DFT results

Formula & Symmetry & Case & Functional & Remark & Result & measured \\
\hline
MoWOF$_{8}$ & Cm & - & MS2 & - & largest spin moment on one atom 1.437 μB & - \\
Na2Tl2Se5S & Cm & - & DFT (PBEsol) & - & hole mass (harmonic mean over directions) 0.540 m_e; shear modulus (Hill average) 10.20 GPa; Young's modulus (Hill average) 25.85 GPa; highest zone-centre vibration of the computed cell 300.6 cm⁻¹; energy of mixing from NaTlS3 and NaTlSe3 in the Cm structure 20.12 meV/atom; Poisson's ratio (Hill average) 0.267 & - \\
CdAu$_{2}$Al & Cm & - & PET-OMAD-S (machine-learned potential) & - & shear modulus (Hill average) 18.40 GPa; Young's modulus (Hill average) 52.25 GPa; Poisson's ratio (Hill average) 0.420; longitudinal speed of sound in a polycrystal 3.231 km/s; transverse speed of sound in a polycrystal 1.202 km/s; elastic Debye temperature 156.8 K & - \\
Zr$_{5}$Ru$_{3}$ & P4/mmm & uniaxial strain ∥ [110]: -2.25% & DFT (r2SCAN) & without LO-TO splitting & highest zone-center phonon frequency 251 cm-1 & - \\
ordered CsMgP$_{0.5}$As$_{0.5}$ & P4mm & - & DD-PBE0 & - & calculated smallest direct gap 2.082 eV & - \\
GeS2 & P3121 & -0.75% biaxial strain in the (0001) plane & CHGNet 0.3.0 (machine-learned potential) & - & lowest optical phonon at the zone centre (negative if imaginary) 55.75 cm⁻¹ & - \\
InGaAsP & P-4m2 & +0.75% uniaxial strain along [001] & DFT (PBEsol) & - & energy relative to the unstrained cell 0.288 meV/atom; uniaxial stress, positive in tension 0.518 GPa & - \\
YN & P6$_{3}$/mmc & shear strain of +3% between the [1-100] and [11-20] directions & evGW0@r2SCAN & - & calculated band gap 1.71 eV & unstrained YN (Fm-3m): band gap = 1.5 eV \\
MnBiSbO$_{6}$ & P312 & - & hybrid DFT (HSE06) & - & transverse speed of sound in a polycrystal 2.675 km/s; elastic Debye temperature 381.3 K & - \\
ordered Cd$_{0.5}$Hg$_{0.5}$Se$_{0.25}$Te$_{0.75}$ & R3m & - & B3PW91 & - & calculated smallest direct gap 0.555 eV & - \\
TiTaCr$_{4}$ & F-43m & biaxially strained by +2% in the (110) plane, cell otherwise fixed & DFT (PBEsol) & - & lowest optical phonon at the zone centre (negative if imaginary) 163.6 cm⁻¹ & - \\
La3As2Bi & P-3m1 & - & rMS-RPBEl & - & density of states within about 0.2 eV of the Fermi level 0.192 states/eV per atom & - \\
NbVO$_{5}$ & Pmn2$_{1}$ & +2.4% (001) biaxial strain & DSH & - & calculated band gap 4.50 eV & - \\
cubic V$_{3}$Si & - & uniaxial strain ∥ [111]: +0.8% & DFT (r2SCAN) & - & lattice constant a 4.681 Å; density 5.857 g/cm³; mean distance to the nearest neighbour 2.410 Å; shortest distance from Si to its first shell of neighbours 2.616 Å; longest distance from Si to its first shell of neighbours 2.618 Å; mean transverse strain -0.298 % & unstrained V3Si (A15, Pm-3n): density = 5.67 g/cm³ (fast-neutron irradiated, hydrostatic weighing); unstrained V3Si (Pm-3n): a = 4.721 Å (diffraction) \\
CaMnRhP$_{2}$ & I-4m2 & - & DFT (r2SCAN) & - & lattice constant a 3.954 Å; lattice constant c 9.866 Å; density 5.596 g/cm³; mean distance to the nearest neighbour 2.445 Å; shortest distance from Mn to its first shell of neighbours 2.282 Å; longest distance from Mn to its first shell of neighbours 2.282 Å & - \\
Cs$_{3}$Rb$_{2}$CuSb$_{2}$ & R-3m & shear strain of +4.5% between the [0001] and [11-20] directions & DFT (PBEsol) & - & static dielectric constant 14.9 & - \\
TiPd$_{2}$ & I4/mmm & uniaxial strain ∥ [001]: -3% & DFT (PBEsol) & - & density of states within about 0.2 eV of the Fermi level 0.700 states/eV per atom; mean Fermi velocity 3.192 10⁵ m/s; energy relative to the unstrained cell 6.879 meV/atom; uniaxial stress, positive in tension -5.193 GPa & - \\
Al3BN3P & P3m1 & on the lattice of Ga3BN3P & r2SCANh & - & calculated smallest direct gap 2.092 eV & - \\
Ti$_{2}$Rh$_{2}$BiAs & P-4m2 & - & optB86b-vdW & - & elastic constant C13 118.3 GPa; elastic constant C33 202.3 GPa; elastic constant C44 49.89 GPa; Poisson's ratio (Hill average) 0.353; longitudinal speed of sound in a polycrystal 4.890 km/s; transverse speed of sound in a polycrystal 2.330 km/s & - \\
YPd & Cmcm & - & HSEsol & without LO-TO splitting & highest zone-center phonon frequency 176 cm-1 & - \\
Ca3CdO4 & Pmmm & -1.5% biaxial strain in the (001) plane & DFT (PBEsol) & - & volume 13.1 Å³/atom & - \\
half-Heusler LiZnP & - & -1% (111) biaxial strain & DFT (PBEsol) & - & energy relative to the unstrained cell 2.078 meV/atom; mean in-plane stress, positive in tension -1.794 GPa & - \\
Cs$_{2}$MoF$_{5}$ & P4/mmm & biaxially strained by +1.5% in the (001) plane, cell otherwise fixed & DFT (r2SCAN) & not the ground state & lowest optical phonon at the zone centre (negative if imaginary) 41.53 cm⁻¹ & - \\
Y3BiO4Se2 & Amm2 & - & MACE-MPA-0 (machine-learned potential) & - & volume 18.3 Å³/atom & - \\
B1 SrO & - & at a pressure of 4 GPa & HSE06@PBE & - & calculated smallest direct gap 5.047 eV & SrO (NaCl structure, Fm-3m) at ambient pressure: smallest direct gap = 5.79 eV (2 K, at X) \\
La$_{4}$S$_{2}$TeSeH$_{4}$ & C2/m & +0.8% (001) biaxial strain & DFT (r2SCAN) & - & longest distance from La to its first shell of neighbours 2.410 Å; strain normal to the (001) plane -0.400 % & - \\
Ca2Sn3As & Cm & - & DFT (r2SCAN) & - & density 5.230 g/cm³; mean distance to the nearest neighbour 2.905 Å; lattice constant a 9.413 Å; lattice constant b 8.531 Å; lattice constant c 8.302 Å; β of the conventional cell 103.1 ° & - \\
NbAlW$_{10}$ & P-1 & - & r2SCAN+SOC & - & density of states within about 0.4 eV of the Fermi level 0.474 states/eV per atom & - \\
spinel CdIn2O4 & Fd-3m & +1% biaxial strain in the (110) plane & r2SCAN+D3(BJ)-ATM & - & calculated band gap 1.49 eV & - \\
LaPdSn$_{2}$Si & I4mm & - & DFT (PBEsol) & - & calculated band gap 0.00 eV & - \\
Ir3Au & R-3m & +1% biaxial strain in the (0001) plane & DFT (r2SCAN) & - & density of states within about 0.2 eV of the Fermi level 0.883 states/eV per atom; mean Fermi velocity 5.441 10⁵ m/s; energy relative to the unstrained cell 5.705 meV/atom; mean in-plane stress, positive in tension 5.846 GPa & - \\
RhGeO$_{4}$ & Cmmm & +2% uniaxial deformation along [010], cell otherwise fixed & hybrid DFT (HSE06) & without LO-TO splitting & highest zone-center phonon frequency 799 cm-1 & - \\